ordered Cd₀.₂₅Zn₀.₇₅S [R3m, rhombohedral] by HSE -> calculated smallest direct gap 2.680 eV; vs lab value: Cd0.25Zn0.75S (alloy, P63mc): band gap 3.2 eV (film, optical absorption)